Sn2S3 in C2/m, monoclinic was studied in DFT-LDA, where its mean density of states in a window of roughly ±0.4 eV centred on E_F equals 0.348 states/eV per atom.
Within r2SCAN+D4, Ba2CaB2O6 in C2/m is found to have an average volume per atom of 13.7 Å³/atom. Measurements on it find a volume of 13.76 Å³/atom (diffraction).